Compound  Space group  Case  Method  Remark  Result  experimental value
stannite-type Cu2HgSnTe4  -  -  r²SCAN+rVV10  -  magnetic moment 0.00 μB/atom  -
caesium tetrachloropalladate(II) (Cs2PdCl4)  P4/mmm  -  DFT (PBE)  -  magnetic moment 0.00 μB/atom  -
Zr2CoP  P21/m  no spin  DFT (r2SCAN)  -  density 6.81 g/cm³; cohesive energy 5.83 eV/atom; states at Fermi level 0.717 per eV per atom  -
Mg3Si2O5(OH)4  P31m  -  r²SCAN+rVV10  -  density 2.62 g/cm³; energy above competing phases -11 meV/atom; cohesive energy 5.24 eV/atom  density = 2.55 g/cm³ (lizardite)
YbCdSi  P63/mmc  -  DFT (r2SCAN)  -  formation energy -0.42 eV/atom  -
BiAlO3  Cm  -  vdW-DF3-opt2  -  volume 11.9 Å³/atom  -
KEuCr2O6  P4/mmm  -  DFT (r2SCAN)  -  volume 10.9 Å³/atom  -
PtSBr  C2/m  -  HSE06+D3  -  computed band gap 2.00 eV  -
Li3V3O8  C2  -  DFT (r2SCAN)  -  density 3.57 g/cm³; energy above competing phases 70 meV/atom; cohesive energy 5.48 eV/atom  -
LaPtAlSi2  I4mm  -  DFT (r2SCAN)  -  density 7.27 g/cm³; cohesive energy 5.39 eV/atom; states at Fermi level 0.34 per eV per atom  -
CsMn3CoP3  Pmm2  -  DFT (r2SCAN)  the magnetic order is undecided  largest atomic moment 3.58 μB; magnetisation 0.00 T; size of the spin polarisation at Fermi level 0.0 %  -
Ti2Ni3Be  P63/mmc  -  DFT (r2SCAN)  -  density 6.58 g/cm³; cohesive energy 4.93 eV/atom; states at Fermi level 0.97 per eV per atom  -
Ba2Ag2BiSb  P-6m2  -  hybrid DFT (HSE06)  -  formation energy -0.86 eV/atom  -
europium(II) orthophosphate (Eu3(PO4)2)  R-3m  -  DFT (PBE)  -  formation energy -2.79 eV/atom  -
holmium oxide bromide (HoOBr)  P4/nmm  -  r²SCAN+rVV10  4f moments left out  magnetic moment 0.00 μB/atom  -
niobium oxide trifluoride (NbOF3)  I-4  -  r²SCAN+rVV10  -  density 4.11 g/cm³; cohesive energy 5.71 eV/atom  -
CaFeVO5  C2/c  -  r²SCAN+U  -  magnetic moment 0.00 μB/atom  -
SrHgSiS4  I-4  -  a fit to the RPA's screening (on r²SCAN's bands)  -  inverse range of the screening 1.25 Å⁻¹  -
SrCa2MoO6  R3  -  an optimally tuned hybrid (PBE-based)  -  tuned share of exact exchange at short range 22.2 %; spread of the Wannier function that it's tuned on 1.27 Å²  -
FeCrO3  Pnma  -  r²SCAN+rVV10  -  computed band gap 1.43 eV  FeCrO3 (alloy, R-3c): band gap = 1.67 eV (diffuse reflectance at room temperature)
MgUF6  R-3  -  r²SCAN+rVV10  -  bulk modulus 25 GPa  -
FeTi2S5  Cmcm  -  DFT (PBEsol)  -  density 3.42 g/cm³; states at Fermi level 0.46 per eV per atom  -
CsVP2S7  C2  -  DFT (r2SCAN)  -  density 2.72 g/cm³; energy above competing phases -35 meV/atom; cohesive energy 3.77 eV/atom  -
KSrMgF5  P4/nmm  -  r²SCAN+rVV10  -  volume 13.6 Å³/atom  -
Hf(AsO4)Cl  P-1  -  DFT (r2SCAN)  -  magnetic moment 0.00 μB/atom  -
La2NiH6  P3m1  -  hybrid DFT (HSE06)  -  computed band gap 1.56 eV  -
lithium metaniobate (LiNbO3)  I4/mcm  -  DFT (r2SCAN)  -  density 2.83 g/cm³; cohesive energy 5.88 eV/atom  LiNbO3 (ilmenite, R3c): density = 4.628 g/cm³ (single crystal)
Ca2HfMoO6  P21/c  double counting: fixed, kelvin: 600  PBEsol+DMFT at 600 K with a fixed double counting, paramagnetic  -  paramagnet's largest lasting local moment along one axis by DMFT 1.8 μB; largest instantaneous local moment along one axis by DMFT 2.15 μB  -
RhPt3Zn4  P4/mmm  -  DFT (r2SCAN)  -  shear modulus 50 GPa; Young's modulus 137 GPa  -
RhTe  P63/mmc  -  DFT (r2SCAN)  -  bulk modulus 135 GPa  -
β-SrCN2  R-3m  -  hybrid DFT (HSE06)  -  computed band gap 4.35 eV  -
TlAlO2  Fd-3m  -  r²SCAN with spin-orbit coupling  -  spin splitting at the valence edge in r2SCAN 0.000 meV; Rashba coefficient of the valence edge in r2SCAN 0.00 eV Å; spin splitting at the conduction edge in r2SCAN 0.000 meV; Rashba coefficient of the conduction edge in r2SCAN 0.00 eV Å; valley splitting of the valence edge in r2SCAN 0.000 meV  -